1. Sr2NiO3Cl (P4/nmm, tetragonal), (100) surface, 9.5 Å thick film: DFT (LDA) net magnetic moment 0.14 μB/atom
2. Zr2TiCo3Cu6 intermetallic (Fmmm, orthorhombic): DFT (r2SCAN) transverse speed of sound in a polycrystal 2.514 km/s, elastic Debye temperature 358.8 K
3. scheelite-type YVO4 (I41/a), neutral O vacancy, 24-atom cell, from the pure elements: LAK (remark: doubtful: it includes the strain energy of another functional's geometry) formation energy 5.33 eV
4. Al4NP2Sb (Pmm2, orthorhombic): hybrid DFT (HSE06) density of states within about 0.4 eV of the Fermi level 0.049 states/eV per atom
5. hafnium tantalum vanadium carbide (Hf2Ta2V3C7) (R-3m, rhombohedral), Zr(Ta), dopant: Zr, 25%: r2SCAN+SOC density of states within about 0.4 eV of the Fermi level 0.387 states/eV per atom
6. La6SiP2S3 (C2/m): DFT (PBEsol) (remark: doubtful: it relaxed to a cell whose proportions differ from the given one's by over 8%) density of states within about 0.4 eV of the Fermi level 0.353 states/eV per atom
7. Cd2Hg2SeTe3 (P-4m2, tetragonal): vdW-DF2 formation energy -0.24 eV/atom
8. lanthanum bismuth selenide (La6BiSe5) (C2/m, monoclinic), (010) surface, 13.0 Å thick film: DFT (r2SCAN) mean distance to the nearest neighbour 3.012 Å, distance between the film's outermost nuclei 10.99 Å, shortest distance between two atoms 2.917 Å
9. MoAl (Fd-3m), (110) surface, 4.4 Å film: EAM (force field) surface energy 1.36 J/m2
10. GeHfO3 (R3m, rhombohedral), Ta(Hf), substituted fraction x = 1/9: hybrid DFT (HSE06) substitution energy 3.43 eV
11. CsRbAg2ZrTe4 (P2, monoclinic): hybrid DFT (HSE06) computed widest gap near the Fermi level 2.053 eV, computed gap between filled and empty levels 2.053 eV
12. NiAlPb intermetallic (F-43m, cubic): DFT (r2SCAN) lattice constant a 6.046 Å, density 8.804 g/cm³, mean distance to the nearest neighbour 2.618 Å, mean distance from Ni to its 8 nearest neighbours 2.618 Å
13. scandium indium aluminum nitride (ScIn2Al3N6) (Cm, monoclinic), Cd(Al) (site 2 of 3), substituted fraction x = 1/9: DFT (PBEsol) net spin moment of the cell 0.961 μB, largest spin moment on one atom 0.169 μB
14. CuAu-ordered CuInS2 (P-4m2), Re substituting for In, 1 in 8: N12 (remark: doubtful: it includes the strain energy of another functional's geometry) substitution energy 2.90 eV
15. Mg3ZrIr4 intermetallic (Im-3m, cubic), Ir(Zr)[0], relative to the pure elements, supercell of 32 atoms: rSCAN (remark: doubtful: it includes the strain energy of another functional's geometry) formation energy 3.67 eV
16. hafnium zirconium aluminum nitride (HfZr2AlN) (Cmcm, orthorhombic): AM05 density of states within about 0.4 eV of the Fermi level 0.583 states/eV per atom
17. RuCo3 intermetallic (P-3m1, trigonal), (10-10) surface, 6.7 Å thick film: DFT (r2SCAN) surface energy 2.26 J/m2
18. VNi intermetallic (P4/nmm, tetragonal): rMS-RPBEl density of states within about 0.4 eV of the Fermi level 0.888 states/eV per atom
19. Zr6Ni2Li3CuAl6 (P-6): MACE-MPA-0 (machine-learned potential) bulk modulus 102 GPa
20. Mg5LaAg4 (P4/mmm), neutral Ag vacancy (site 2 of 2), 40-atom cell, from the pure elements: DFT (r2SCAN) formation energy 0.81 eV
21. calcium yttrium oxide (CaY2O4) (Fd-3m, cubic): MACE-MPA-0 (machine-learned potential) longitudinal speed of sound in a polycrystal 6.302 km/s, transverse speed of sound in a polycrystal 3.225 km/s, elastic Debye temperature 424.8 K
22. Li3SmBi2 intermetallic (P-3m1, trigonal): DFT (r2SCAN) volume 23.9 Å³/atom; vs experimental value: volume = 22.88 Å³/atom (200 K, diffraction)
23. strontium lanthanum platinum arsenide (SrLaPt2As2) (P-3m1, trigonal), (11-20) surface, 6.4 Å thick film: PET-OMat-S (machine-learned potential) surface energy 0.95 J/m2
24. MgZrZn2 intermetallic (Fm-3m, cubic), (110) surface, 6.9 Å thick film: HSEsol (remark: doubtful: it includes the strain energy of another functional's geometry) surface energy 1.42 J/m2
25. Ba2AgGa3 intermetallic (Fmmm, orthorhombic), K(Ba) (next to 2 Ag and 10 Ga), substituted fraction x = 1/8: r2SCAN+rVV10 density of states within about 0.4 eV of the Fermi level 0.636 states/eV per atom
26. FeIr2Ni8 (C2/m), (100) surface, 12.3 Å film: hybrid DFT (HSE06) computed band gap 0.00 eV
27. Pt6Ni5Zn intermetallic (Immm, orthorhombic), (001) surface, 17.2 Å thick film: DFT (PBEsol) net magnetic moment 0.39 μB/atom
28. Cu3In intermetallic (Immm, orthorhombic): vdW-DF3-opt2 density of states within about 0.4 eV of the Fermi level 0.267 states/eV per atom
29. Nb3Ni2 intermetallic (I4/mmm, tetragonal), (110) surface, 9.0 Å thick film: DFT (PBEsol) density of states within about 0.2 eV of the Fermi level 1.154 states/eV per atom
30. Sn2F3Cl (P213, cubic): RS-DDH computed widest gap near the Fermi level 5.453 eV, computed gap between filled and empty levels 5.453 eV
31. Tl2CO3 (C2/m, monoclinic), (001) surface, 12.8 Å thick film: DFT (r2SCAN) electron affinity 2.58 eV
32. iridium bismuth oxide (Ir2BiO6) (P-31m, trigonal), (11-20) surface, 10.6 Å thick film: HISS (remark: not the ground state) net magnetic moment 0.33 μB/atom